[HSE] CaLa2Zn3 (P4/mmm), neutral antisite zinc on the lanthanum sublattice, calculated in a cell of 24 atoms: density of states within about 0.4 eV of the Fermi level = 0.645 states/eV per atom
[GGA-PBEsol] BiAlO3, slab cut parallel to the (001) plane, with a thickness of about 10 Å, orientation given in the ordered crystal's own axes: lattice constant a = 5.063 Å, lattice constant b = 5.325 Å, mean distance to the nearest neighbour = 1.847 Å, height between the outermost atoms = 7.996 Å
[GGA-PBEsol] SrInSn4(010) slab (Immm), 10.5 Å thick film (remark: doubtful): density of states within about 0.2 eV of the Fermi level = 0.440 states/eV per atom
[PBEsol+U] Li2CrF6 (P42/mnm), Zn substituting for Li, 1 in 8: net spin moment of the cell = 9 μB, largest spin moment on one atom = 2.562 μB
[GGA-PBEsol] C15 Laves phase TaV2: density of states within about 0.4 eV of the Fermi level = 1.304 states/eV per atom
[HSE] UV2O6 (P-31m), neutral hydrogen at an interstitial site, 27-atom cell, chemical potentials of the pure elements (remark: doubtful: it includes the strain energy of another functional's geometry): defect formation energy = -1.8 eV
[HSEsol] KMnF3 (potassium manganese trifluoride) (I4/mcm): calculated widest gap near the Fermi level = 5.028 eV, calculated gap between filled and empty levels = 5.028 eV, largest spin moment on one atom = 4.416 μB [experimental value: KMnF3 (Pnma): ordered moment 4.8 μB (for Mn, 10 K, neutron powder diffraction)]
[GGA-PBEsol] chromium gallium carbide MAX phase, substitutional calcium impurity at the chromium site, site fraction 1/16 (remark: doubtful): substitution energy = 2.1 eV
[r²SCAN] FeNb2S6, freestanding sheet: density of states within about 0.4 eV of the Fermi level = 0.199 states/eV per atom, spin polarisation near the Fermi level = -19.09 %, largest spin moment on one atom = 2.528 μB
[HSE12s] SrCaAu2Zn2(11-20) slab (P-3m1), 9.0 Å thick film: calculated band gap = 0.0 eV
[AM05] Ni6Zn2Ge, slab cut parallel to the (10-10) plane, with a thickness of about 12 Å, orientation given in the ordered crystal's own axes: work function = 4.6 eV
[r²SCAN] Sc3In3Sb2Te4 (P-1): mean distance from In to its 6 nearest neighbours = 3.189 Å